## Pt3Al (space group Pm-3m)
r²SCAN results
atomic volume: 14.7 Å³/atom

## TaNb3O8F4 (space group Pmm2)
PBEsol results
atomic volume: 15.2 Å³/atom

## AgNiO2 (space group C2/m)
r²SCAN results
atomic volume: 11.4 Å³/atom
experimental value: AgNiO2 (R-3m): volume 11.45 Å³/atom (diffraction)

## BaCaTe4 (space group P4/nbm)
MS0 results
atomic volume: 35.5 Å³/atom

## LuCuIn (space group P-62m)
r²SCAN results
atomic volume: 19.9 Å³/atom

## KScTe4 (space group P4/nbm)
MS1 results
atomic volume: 32.8 Å³/atom

## RbTlIn2I4 (space group P2/m)
mBEEF results
atomic volume: 47.3 Å³/atom

## Mg2Cd2Zn4Te5Se3 (space group Pm)
PET-OMat-S+D3(BJ) (machine-learned potential) results
atomic volume: 28.6 Å³/atom

## La6CSb2 (space group Fm-3m)
MACE-MPA-0 (machine-learned potential) results
atomic volume: 28.3 Å³/atom

## SrCoNi2 (space group R-3m)
r²SCAN results
atomic volume: 18.6 Å³/atom

## Ru2O5 (space group C2/m)
WC results
atomic volume: 12.7 Å³/atom

## Pt3Sn (space group P6_3/mmc)
r2SCAN+D3(BJ)+SOC results
atomic volume: 16.1 Å³/atom
experimental value: Pt3Sn (Pm-3m): volume 16.00 Å³/atom (diffraction)